{"formula": "ZrRh2Ag", "sg": "P4/mmm", "xc": "PET-OMat-S (machine-learned potential)", "lowest zone-center optical phonon frequency (negative if imaginary) [cm⁻¹]": 118.8}
{"formula": "Hg2Zn3S2Te3", "sg": "Imm2, no. 44", "case": "+2% axial strain in the [100] direction", "xc": "DFT (PBEsol)", "elastic strain energy [meV atom⁻¹]": 1.859, "uniaxial stress (+ tensile, − compressive) [GPa]": 1.103}
{"formula": "Ti5MoSb2", "sg": "P-4m2", "xc": "DFT (PBEsol)", "ΔE_f [eV/atom]": -0.42}
{"formula": "chalcopyrite silver aluminum selenide", "case": "at 0.5 gigapascals", "xc": "PBEsol+D3(BJ)", "mean atomic volume [A^3/atom]": 23.2, "lab value": "AgAlSe2 (I-42d) at ambient pressure: volume 23.83 Å³/atom (diffraction)"}
{"formula": "HgAl2PbBr4", "sg": "C2/m", "case": "on the lattice of HgTl2PbBr4", "xc": "DFT (PBEsol)", "average DOS within approximately ±0.2 eV of the Fermi level [states/eV per atom]": 0.170}
{"formula": "LiNbPtCd", "sg": "F-43m, no. 216", "xc": "PET-OMat-S (machine-learned potential)", "bulk modulus B [GPa]": 135}
{"formula": "ScTiCo4Al2", "sg": "P4/mmm, no. 123", "xc": "WC", "average DOS within approximately ±0.2 eV of the Fermi level [states/eV per atom]": 0.704, "spin polarization near E_F [%]": 23.02, "largest atomic spin magnetic moment [μB]": 0.136}
{"formula": "Ga4Sn2TeS", "sg": "I-4", "xc": "hybrid DFT (HSE06)", "ΔE_f [eV/atom]": -0.22}
{"formula": "MgSn3", "sg": "I4/mmm, no. 139", "xc": "DFT (r2SCAN)", "unscreened plasma energy averaged over polarisation directions [eV]": 8.615, "ω_p (basal plane) [eV]": 8.358, "Drude plasma frequency for light polarized along c [eV]": 9.108, "product of resistivity and electron mean free path, averaged over directions [10⁻¹⁶ Ω m²]": 8.768, "basal-plane ρλ [10⁻¹⁶ Ω m²]": 9.475, "ρλ figure of merit for c-axis transport [10⁻¹⁶ Ω m²]": 7.629}
{"formula": "Pt2CuAl", "sg": "P4mm", "xc": "DFT (r2SCAN)", "mean atomic volume [A^3/atom]": 14.2}
{"formula": "Pb3HgTe4", "sg": "C2/m, no. 12", "xc": "LAK", "remark": "doubtful: the gap is so narrow that the bands may be crossed or inverted", "calculated E_g [eV]": 0.07}
{"formula": "Hf5Pt3", "sg": "P-4m2, no. 115", "case": "+3% [001] uniaxial strain, lateral dimensions fixed", "xc": "DFT (r2SCAN)", "nearest-neighbor distance averaged over all atoms [angstrom]": 2.726, "shortest Hf–X distance (X in the first shell) [angstrom]": 2.641, "longest Hf–X distance (X = first-shell neighbor) [angstrom]": 3.434}
{"formula": "Fr6Te2SeS", "sg": "P3", "xc": "DD-RSH-CAM", "calculated E_g [eV]": 3.13}
{"formula": "In3Ga2AlAs6", "sg": "C222, no. 21", "xc": "PET-OMAD-S (machine-learned potential)", "bulk modulus B [GPa]": 59}
{"formula": "Sr3In4O9", "sg": "R32", "xc": "DFT (PBEsol)", "average high-frequency dielectric constant": 4.501, "polarization-averaged long-wavelength refractive index": 2.122, "linear birefringence (e-ray index minus o-ray index)": 0.043}
{"formula": "CuTe", "sg": "P42/mnm", "xc": "MS-B86bl", "average DOS within approximately ±0.2 eV of the Fermi level [states/eV per atom]": 0.791}
{"formula": "Hg2ZnSSe2", "sg": "Imm2", "xc": "DFT (PBEsol)", "calculated E_g [eV]": 0.00}
{"formula": "NbTe (niobium monotelluride)", "sg": "P63/mmc, no. 194", "xc": "r2SCAN+SOC", "mean atomic volume [A^3/atom]": 21.8}
{"formula": "BaSrAuSb", "sg": "F-43m", "xc": "PBEsol+D3(BJ)", "effective mass of electrons [m₀]": 0.12}
{"formula": "AlIn4P4Sb", "sg": "P1", "xc": "DFT (PBEsol)", "directionally averaged hole effective mass (harmonic mean) [m₀]": 0.130, "arithmetic mean of the Voigt and Reuss shear moduli [GPa]": 31.62, "modulus of elasticity (Hill average) [GPa]": 81.47, "highest zone-center phonon frequency of the computed cell [cm⁻¹]": 407.2, "energy relative to the composition-weighted average of In5P4Sb and Al5P4Sb in their I-4 forms [meV atom⁻¹]": 1.883, "VRH Poisson's ratio": 0.288}
{"formula": "TaPdZn2", "sg": "P4/mmm, no. 123", "xc": "DFT (r2SCAN)", "room-temperature resistivity [micro-ohm cm]": 14.7}
{"formula": "Mg3Al2Se6", "sg": "R3, no. 146", "xc": "optPBE-vdW", "effective mass of electrons [m₀]": 0.23}
{"formula": "AgIn2BiI6", "sg": "R3", "xc": "DFT (PBEsol)", "mean atomic volume [A^3/atom]": 39.5}
{"formula": "NaTaO3 (sodium tantalate)", "sg": "R-3, no. 148", "xc": "PET-OMat-S (machine-learned potential)", "mean atomic volume [A^3/atom]": 13.4, "lab value": "NaTaO3 (Pnma): volume 12.54 Å³/atom (diffraction)"}
{"formula": "InGa3PSb3", "sg": "P3m1, no. 156", "xc": "DFT (r2SCAN)", "remark": "without LO-TO splitting", "highest optical phonon frequency at Γ [cm⁻¹]": 338}
{"formula": "TiRu3", "sg": "Pm-3m, no. 221", "xc": "optB88-vdW", "mean atomic volume [A^3/atom]": 14.2}
{"formula": "TiZnBi", "sg": "I4/mmm, no. 139", "xc": "DFT (PBEsol)", "single-crystal elastic constant C33 [GPa]": 130.3, "single-crystal elastic constant C44 [GPa]": 43.26, "VRH Poisson's ratio": 0.258, "longitudinal sound velocity v_l (polycrystalline) [km/s]": 3.843, "polycrystalline transverse sound velocity [km/s]": 2.193, "θ_D from elastic constants [K]": 268.2}
{"formula": "B2 IrAl", "case": "+2.25% equibiaxial strain in (110), other strain components zero", "xc": "r2SCAN+rVV10", "calculated E_g [eV]": 0.00}
{"formula": "gamma-nickel orthosilicate", "case": "+1.5% biaxial strain parallel to (111)", "xc": "hybrid DFT (HSE06)", "mean atomic volume [A^3/atom]": 9.5, "lab value": "unstrained Ni2SiO4 (Fd-3m): volume 9.30 Å³/atom (296 K, diffraction)"}
{"formula": "Ba2Bi2O2S3", "sg": "C2/m, no. 12", "case": "-1.5% biaxial strain parallel to (100)", "xc": "hybrid DFT (HSE06)", "calculated direct gap E_g,dir [eV]": 2.411}
{"formula": "KNaBaSn", "sg": "F-43m", "xc": "TASK", "directionally averaged hole effective mass (harmonic mean) [m₀]": 0.764}
{"formula": "Nb3W3Mo3MnFe2", "sg": "Imm2, no. 44", "xc": "SevenNet-0 (machine-learned potential)", "ΔE_f [eV/atom]": -0.03}